DFT results

PBEsol gives Ba2InTaO6 (Fm-3m) a lattice constant a of 8.270 Å. In experiments on it, a = 8.281 Å. r2SCAN predicts that Nb substituting for Bi in Bi2O2Se (I4/mmm) (1 in 10) has a lattice constant a of 3.874 Å, a lattice constant c of 12.15 Å, a mean distance from the doped site to its 4 nearest neighbours of 2.107 Å and a change in volume per atom of -2.059 %. r2SCAN gives Ba2VO4 (I4/mmm) a lattice constant a of 4.034 Å, a lattice constant c of 13.05 Å, a density of 6.095 g/cm³, a mean distance to the nearest neighbour of 2.163 Å and a shortest distance between two atoms of 1.885 Å. r2SCAN predicts that IrPt₇ (Fm-3m) has a lattice constant a of 7.856 Å. r2SCAN predicts that VCo6Ge (P4/mmm) (remark: doubtful) has a lattice constant a of 3.546 Å and a lattice constant c of 7.250 Å. r2SCAN gives Zr₃CoPtNiAl₃ (P3) a lattice constant a of 7.058 Å and a lattice constant c of 3.411 Å. PBEsol predicts that CsIO₃ (caesium iodate) (R3m) (-1.6% biaxial strain in the (0001) plane) has a lattice constant a of 6.409 Å and a lattice constant c of 8.064 Å. Measurements on unstrained CsIO3 (R3m) find a = 6.605, c = 8.087 Å (296 K, diffraction). r2SCAN predicts that a ruthenium substitutional on silicon in Ti₅Si₃ (pentatitanium trisilicide) (P6₃/mcm) (1 out of 12) has a lattice constant a of 7.451 Å, a lattice constant c of 5.128 Å, a mean distance from the doped site to its 11 nearest neighbours of 2.693 Å and a change in volume per atom of 0.381 %.